First-principles data

SnGeSe₄ [P2/m], isolated sheet, number of layers: 1 by optB88-vdW => ionization energy 5.95 eV
InGaSeTe [R3m], sheet, 2 layers by PBE+D3(BJ) => cleavage energy 0.34 J/m2
CdSb (cadmium antimonide) [Pbca], (010) facet, 8.4 Å thin film by r2SCAN => surface energy 0.39 J/m2
Ag₃In₂BiO₆ (silver indium bismuth oxide) [C2/m], (010) facet, 5.1 Å thin film by PBEsol => calculated smallest direct gap 1.145 eV
CrAu4 [I4/m] by LDA => density of states within about 0.2 eV of the Fermi level 0.564 states/eV per atom, spin polarisation near the Fermi level 35.27 %, largest spin moment on one atom 3.398 μB; vs experiment: ordered moment = 3.2 μB (Au4X structure, for Cr, literature magnetic measurement)
Zn2CdHg3Te6 [Cm] by PBEsol => energy of formation -0.27 eV/atom
BiSbBr6 [C2], sheet, 1 layer by vdW-DF-cx => energy of formation -0.88 eV/atom
Y₂Sc₃N₅ (yttrium scandium nitride) [C2/m], (100) facet, 14.3 Å thin film by LDA => ionization energy 2.95 eV
cubic TaC, (110) facet, 7.9 Å thin film by RPBE => work function 3.82 eV; vs experiment: TaC (Fm-3m): work function = 3.93 eV (298 K)
scheelite-type PbMoO₄, (001) facet, 12.0 Å thin film by WC => electron affinity 4.39 eV
rhombohedral In₂O₃, (101̄1) facet, 4.6 Å thin film by HSE06@PBE => calculated smallest direct gap 2.373 eV; vs experiment: In2O3 (Ia-3): optical gap = 3.75 eV (direct, undoped)
NiIrSi₂ (nickel iridium silicide) [Pmn2₁], Cu_Ir center, 12.5% Cu-doped by r2SCAN => density of states within about 0.4 eV of the Fermi level 0.204 states/eV per atom
cubic Na₃Bi, (110) facet, 5.4 Å thin film by PBEsol => surface energy 0.32 J/m2
MoSi₅C₆ [Cm], B_C center (site 6 of 6), substitution level 1/18 by PBEsol => substitution energy 0.30 eV
In3As2Sb [Pm], Te substituting for Sb (site 1 of 2), 1 in 4 by r2SCAN (remark: doubtful) => substitution energy 0.00 eV
rock salt RbF [Fm3̄m], (001) facet, 8.6 Å thin film by AM05 (remark: doubtful) => calculated band gap 5.54 eV; vs experiment: bulk RbF (Fm-3m): band gap = 10.4 eV
galena (PbS) [Fm-3m], (001) surface, 14.8 Å film by PBEsol => ionization energy 4.31 eV; vs experiment: PbS (Fm-3m): ionisation energy = 5 eV (photoemission threshold)
Co₂SbAsS₂ [P2₁] by PBEsol (remark: doubtful) => mean electron mass 3.91 m_e
Sc₂InAlN₄ (scandium indium aluminum nitride) [C2/m], Zn_Al center, substitution level 1/4 by AM05 => calculated widest gap near the Fermi level 1.645 eV, calculated gap between filled and empty levels 0.000 eV
InGa₃B₂P₆ [P3m1], V_P[0] center (site 5 of 6), 36-site supercell by r2SCANh (remark: doubtful: the step to a band edge, which was taken from another method's bands, may not hold here) => calculated gap between filled and empty levels 0.000 eV
GaSe (gallium selenide) [P6₃/mmc], (112̄0) facet, 5.8 Å thin film by PBE => mean distance to the nearest neighbour 2.714 Å, distance between the film's outermost nuclei 3.671 Å, shortest distance between two atoms 2.704 Å
HfSiO₄ [F4̄3m], (110) facet, 11.7 Å thin film by PBE => surface energy 1.50 J/m2
MnNiAs2O6 [R3m] by PBEsol => energy of formation -1.20 eV/atom
ZrPtGe₂ (zirconium platinum germanide) [Pmma] by MACE-MPA-0 (machine-learned potential) => energy of formation -0.61 eV/atom
HfZrO4 [P21/m], (010) surface, 7.1 Å film by PBE0@PBE => electron affinity 1.27 eV
IrCuAl2 [Cmme], (110) surface, 6.5 Å film by rev-vdW-DF2 (remark: doubtful: it includes the strain energy of another functional's geometry) => surface energy 1.84 J/m2
MgZn2-type ZrRe₂ by LDA => calculated band gap 0.00 eV; vs experiment: band gap = 0 eV (a metal, no gap)
Al₃InN₄ (aluminum indium nitride) [P4̄3m], Al_In[0] center, 32-site supercell by PBE => mean outward shift of the defect site's first shell of neighbours -0.198 Å, largest shift of a host atom 0.198 Å
In6Se5S [Cm], sheet, 1 layer by PBE+D3(BJ) (remark: doubtful) => ionization energy 6.08 eV
IrGa₃ intermetallic [P4₂/mnm], (100) facet, 13.0 Å thin film by PBEsol => mean distance to the nearest neighbour 2.437 Å, distance between the film's outermost nuclei 12.00 Å, shortest distance between two atoms 2.366 Å
β-CoAl, V_Al[0] center, 32-site supercell by PBEsol => mean outward shift of the defect site's first shell of neighbours -0.012 Å, largest shift of a host atom 0.038 Å
TaW intermetallic [Cmmm], (010) facet, 13.8 Å thin film by PBE => density of states within about 0.2 eV of the Fermi level 0.863 states/eV per atom